Simulation summary

crystal, space group, system, method, remark, result, experiment
CdZn5O6, C222, -, GGA-PBEsol, -, E_form -1.37 eV atom⁻¹, -
AlBN2, Pm, +2% [100] uniaxial strain, r2SCAN+rVV10, -, lowest Γ-point phonon frequency excluding acoustic modes (imaginary reported as negative) 287.2 cm-1, -
CaMnTe2O8, C2/m, -, GGA-PBEsol, -, average volume per atom 14.0 A^3/atom, -
Ga3Al2Sb5, I-4m2, -, PET-OMat-S (machine-learned potential), -, average lattice thermal conductivity at 300 K 24.71 W m⁻¹ K⁻¹; lattice contribution to the thermal conductivity normal to the c axis at 300 K 27.73 W m⁻¹ K⁻¹; directionally averaged lattice thermal conductivity at 300 K without isotope scattering 25.08 W m⁻¹ K⁻¹, -
MoPtNi2, I4/mmm, -, rev-vdW-DF2, -, N(E) within ~0.2 eV of E_F 0.820 states/eV per atom; mean magnitude of the group velocity on the Fermi surface 3.445 10⁵ m/s, -
KNaSnPbBr6, R3, -, r²SCAN, -, average volume per atom 35.8 A^3/atom, -
Hg2SiSeS3, P1, -, r²SCAN, -, average volume per atom 24.2 A^3/atom, -
Ga2STe2, Imm2, -, DFT-LDA, -, calculated lowest direct bandgap 1.313 eV, -
VFe3, Pm-3m, +0.5% [111] uniaxial strain, DFT-LDA, doubtful, N(E) within ~0.2 eV of E_F 1.255 states/eV per atom; mean magnitude of the group velocity on the Fermi surface 2.918 10⁵ m/s; spin polarisation near the Fermi level -24.75 %; highest spin magnetic moment among all atomic sites 1.397 μ_B, -
Ga2AlN3, P3m1, -, r²SCAN, without LO-TO splitting, highest Γ-point phonon frequency 768 cm-1, -
Ta3VN2, P3m1, -, GGA-PBEsol, -, intrinsic resistivity at 300 K 17.6 μΩ cm, -
YInSe2, R-3m, -, GGA-PBEsol, -, E_form -1.29 eV atom⁻¹, -
Y2Hf2O7 (yttrium hafnate), C2/m, -, HSE, -, average volume per atom 16.2 A^3/atom, -
ordered MgS0.5Se0.5, P-4m2, "+1.5% biaxial strain in (100), no Poisson relaxation", HSE, -, calculated E_gap 3.68 eV, -
B6C, R-3m, -, rev-vdW-DF2, -, E_form -0.06 eV atom⁻¹, -
InGa3S2Te4, P1, -, GGA-PBEsol, doubtful, average ε_∞ 9.090; directionally averaged long-wavelength refractive index 3.015, -
Ga5P3Se3, Pmm2, -, HSE, -, a 3.867 Å; lattice parameter b 11.60 Å; lattice parameter c 5.528 Å; crystal density 4.542 g/cm³; average nearest-neighbour interatomic distance 2.372 Å; mean nearest-neighbour (NN) distance of gallium for a coordination number of 4 2.394 Å, -
Mn2FeRu, Pmm2, at 4 GPa, PET-OMat-S (machine-learned potential), -, average volume per atom 11.1 A^3/atom, -
K2CaCdBi2, P-4m2, -, PET-OMat-S (machine-learned potential), -, B_0 17 GPa, -
NaCaLaBr6, P3, "(11-20) biaxial strain, ε = -1.5%", r²SCAN, -, strain energy per atom 2.037 meV per atom; mean in-plane stress σ_∥ (positive = tensile) -0.769 GPa, -
ZrMoSe3Te, P3m1, "[1-100], [0001] shear strain component = +1.5%", HSE, -, N(E) within ~0.2 eV of E_F 0.234 states/eV per atom, -
In4AlAsBi4, R3m, -, HSE, -, calculated E_gap 0.00 eV, -
La6MnZnN2, I4/mmm, -, HSE, -, calculated E_gap 0.00 eV, -
GaAl2N3, P3m1, "+2% biaxial strain in (0001), no Poisson relaxation", vdW-DF-cx, -, calculated lowest direct bandgap 2.899 eV, "GaAl2N3 (alloy, P63mc): band gap = 4.87 eV (film, optical transmittance and reflectance)"